First-principles data

Ca2PtRhO6 [P21/c] by DFT (r2SCAN) => formation energy per atom -1.8 eV atom⁻¹
CsPt2In [I-42d] by DFT (r2SCAN) => formation energy per atom 0.2 eV atom⁻¹
BaSrEr2Se3S2 [Cmc21] by DFT-PBE => formation energy per atom -2.0 eV atom⁻¹
Ca2UF7 [Immm] by DFT (r2SCAN) => formation energy per atom -4.1 eV atom⁻¹
Cs<sub>2</sub>CaBr<sub>4</sub> [I4/mmm] by DFT (r2SCAN) => formation energy per atom -2.2 eV atom⁻¹
Zn<sub>2</sub>AuGaO<sub>4</sub> [P3m1] by DFT (r2SCAN) => formation energy per atom -1.3 eV atom⁻¹
KTaB2O6 [Pmn21] by DFT-PBE => formation energy per atom -2.6 eV atom⁻¹
Ag<sub>2</sub>IBr [Pna2<sub>1</sub>] by r²SCAN+rVV10 => formation energy per atom -0.3 eV atom⁻¹
ZnN2H4Te [P21] by DFT-PBE => formation energy per atom -0.2 eV atom⁻¹
TiNb<sub>2</sub>O<sub>3</sub> [P4/mmm] by DFT (r2SCAN) => formation energy per atom -2.4 eV atom⁻¹
Ba<sub>3</sub>Nb<sub>2</sub>O<sub>8</sub> [C2] by DFT (r2SCAN) => formation energy per atom -3.2 eV atom⁻¹
TlBi2Br7 [P-1] by HSEsol => formation energy per atom -0.8 eV atom⁻¹
Ac2O2(CN2) [Cmce] by DFT-PBE => formation energy per atom -2.1 eV atom⁻¹
RbAuBr<sub>3</sub> [I4/mmm] by DFT (r2SCAN) => formation energy per atom -1.0 eV atom⁻¹
IrSe<sub>2</sub>Br [Pca2<sub>1</sub>] by r²SCAN+D4 => formation energy per atom -0.5 eV atom⁻¹
RbCoZnP<sub>2</sub> [I-4m2] by DFT (r2SCAN) => formation energy per atom -0.4 eV atom⁻¹
LiCo<sub>2</sub>O<sub>3</sub> [C2/m] by r²SCAN+U => formation energy per atom -1.5 eV atom⁻¹
Nb2AlC MAX phase [P63/mmc] by DFT (r2SCAN) => formation energy per atom -0.6 eV atom⁻¹
LiHgMoO4 [P-1] by DFT-PBEsol => formation energy per atom -1.7 eV atom⁻¹
CaPdIn<sub>2</sub> [Cmcm] by DFT (r2SCAN) => formation energy per atom -0.7 eV atom⁻¹
YMn2ReO6 [P21] by DFT (r2SCAN) => formation energy per atom -2.3 eV atom⁻¹
CaPd<sub>3</sub>Al<sub>2</sub> [P6/mmm] by DFT (r2SCAN) => formation energy per atom -0.9 eV atom⁻¹
rock-salt CaS [Fm-3m] by DFT-PBE => formation energy per atom -2.2 eV atom⁻¹ [measured: formation enthalpy -480 kJ/mol (298 K)]
In<sub>2</sub>ZrBr<sub>6</sub> [P-3] by r²SCAN+rVV10 => formation energy per atom -1.2 eV atom⁻¹
Ca2CdN2 [I4/mmm] by r²SCAN+rVV10 => formation energy per atom -0.7 eV atom⁻¹
CH<sub>4</sub>SCl<sub>4</sub> [P-1] by r²SCAN+D4 => formation energy per atom -0.4 eV atom⁻¹
MgMnGe [P4/nmm] by DFT (r2SCAN) => formation energy per atom -0.3 eV atom⁻¹
SiH<sub>3</sub>(OH) [Cc] by r²SCAN+D4 => formation energy per atom -0.6 eV atom⁻¹
KCuBr<sub>2</sub>Cl [I4/mcm] by r²SCAN+rVV10 => formation energy per atom -1.2 eV atom⁻¹
Tl<sub>2</sub>TeBr<sub>6</sub> [I4/m] by DFT (r2SCAN) => formation energy per atom -0.7 eV atom⁻¹
LuFe<sub>2</sub> [P6<sub>3</sub>/mmc] by DFT (r2SCAN) => formation energy per atom 0.0 eV atom⁻¹
InBF<sub>4</sub> [F-43m] by DFT (r2SCAN) => formation energy per atom -2.7 eV atom⁻¹